DFT results

formula  space group  case  experimental value  functional  remark  result
tetragonal BaPbTi<sub>2</sub>O<sub>6</sub>  P4mm  -  -  PBE  doubtful  hole mass (harmonic mean over directions) 1.617 m_e
trigonal B<sub>2</sub>NP  P3m1  -  -  PBE  -  calculated band gap 0.4 eV
orthorhombic HfPdSi  Pnma  pressurized to 5 GPa  HfPdSi (Pnma) at ambient pressure: volume 16.05 Å³/atom (diffraction)  PBE  -  volume 16 Å³ per atom
orthorhombic Sn<sub>2</sub>TiSiO<sub>8</sub>  Cmm2  -  -  rigid-ion Morse (force field)  -  volume 11 Å³ per atom
trigonal WVS2Se2  P3m1, No. 156  biaxial ε_∥ = +2.4%, (0001) plane  -  LDA  -  calculated band gap 0.0 eV
tetragonal Si<sub>3</sub>C<sub>2</sub>Ge  I-4m2  under biaxial strain of -1.5% in the (001) plane  -  LDA  doubtful  energy relative to the unstrained cell 5.257 meV/atom
monoclinic Ca<sub>2</sub>SiO<sub>4</sub>  P2<sub>1</sub>/c  -4.5% [100] uniaxial strain, lateral dimensions fixed  -  MACE-MPA-0+D3(BJ) (machine-learned potential)  -  energy relative to the unstrained cell 14.55 meV/atom; uniaxial stress, positive in tension -7.758 GPa
monoclinic MnFe<sub>4</sub>Pt<sub>2</sub>Ni<sub>3</sub>  Pm  -  -  r²SCAN  -  density of states within about 0.2 eV of the Fermi level 0.630 states/eV per atom; spin polarisation near the Fermi level -52.68 %; largest spin moment on one atom 3.750 μB
Sn5ZnO6  Pmm2  +1% uniaxial strain along [010]  -  r2SCAN+D3(BJ)  -  hole mass (harmonic mean over directions) 0.792 m_e; energy relative to the unstrained cell 0.158 meV/atom; uniaxial stress, positive in tension 0.313 GPa
trigonal Sn<sub>3</sub>Ge<sub>5</sub>  P3m1  pressurized to 0.5 GPa  -  PBE  -  lattice constant a 4.273 Å; lattice constant c 14.24 Å; density 5.306 g/cm³; mean distance to the nearest neighbour 2.589 Å; shortest distance from Ge to its first shell of neighbours 2.493 Å; longest distance from Ge to its first shell of neighbours 2.688 Å
hexagonal WSi<sub>2</sub>  -  -  WSi2 (I4/mmm): formation enthalpy -91.8 kJ/mol  SevenNet-0 (machine-learned potential)  -  formation energy -0.4 eV per atom
ScB7N8  Imm2  -  -  rev-vdW-DF2  -  volume 10 Å³ per atom
alpha-Ga2O3  R-3c  -  band gap 5.1 eV (α, corundum)  HSE06@PBE  -  calculated band gap 4.4 eV
rhombohedral ScInN<sub>2</sub>  R-3m  -  -  PET-MAD-S 1.6 (machine-learned potential)  without LO-TO splitting  highest zone-center phonon frequency 608 cm⁻¹
orthorhombic SrCaSi  Pnma  -  -  r2SCAN+D3(BJ)  -  calculated band gap 0.7 eV
SrCaTi2O6  I-42m  -1% uniaxial strain along [110]  -  rigid-ion Morse (force field)  -  volume 12 Å³ per atom
tetragonal KBiTiO<sub>4</sub>  P4/nmm  -  -  AM05  -  formation energy -2.2 eV per atom
AgBiCl<sub>4</sub>  -  2D form  -  HSE06  -  calculated band gap 3.0 eV
RbCaInP2  P-4m2  -  -  PET-MAD-S 1.6 (machine-learned potential)  -  formation energy -0.7 eV per atom
cubic VCl  Fm-3m  -  -  AM05  not the ground state  volume 17 Å³ per atom
Cd2ZnS2Se  P3m1  +1.5% biaxial strain in the (0001) plane  -  HSE06@PBE  -  calculated band gap 1.6 eV
Y4PSe3  Pm-3m  on the lattice of Y4PS3  -  PET-MAD-S 1.6 (machine-learned potential)  -  shear modulus (Hill average) 45.68 GPa; Young's modulus (Hill average) 120.0 GPa; elastic constant C11 276.8 GPa; elastic constant C12 22.51 GPa; elastic constant C44 19.16 GPa
orthorhombic Li<sub>5</sub>PS<sub>4</sub>Cl<sub>2</sub>  Amm2  -  -  PBE  -  volume 19 Å³ per atom
Ge5SnN8  Pm  -  -  PET-MAD-S 1.6 (machine-learned potential)  -  lowest optical phonon at the zone centre (negative if imaginary) 83.75 cm⁻¹
ferroelectric NaNO<sub>2</sub>  -  under uniaxial strain of +1% in the [010] direction  -  PBEsol+D3  -  mean electron effective mass 2.86 electron masses
Al3SbAs2  P3m1  +4.5% shear strain between [11-20] and [1-100]  -  PBEsol  -  energy relative to the unstrained cell 6.014 meV/atom; shear stress 1.716 GPa
cubic As  Pm-3m  -  -  PBEsol+D3  -  density of states within about 0.2 eV of the Fermi level 0.437 states/eV per atom
β-NiMn  -  -  -  PET-OMat-S (machine-learned potential)  -  bulk modulus 162 GPa
body-centered cubic Ti  -  pressurized to 5 GPa  Ti (Im-3m) at ambient pressure: volume 17.68 Å³/atom (298 K, diffraction)  PBEsol  -  volume 16 Å³ per atom
monoclinic NbMoSe<sub>4</sub>  Cm  -  -  LDA  -  density of states within about 0.2 eV of the Fermi level 0.567 states/eV per atom
GaTe  -  2D form, +3% equibiaxial in-plane strain  -  HSE06  -  ionization potential 5.6 eV
K2MnF4  I4/mmm  +1% biaxial strain in the (001) plane  -  r²SCAN  -  calculated band gap 3.0 eV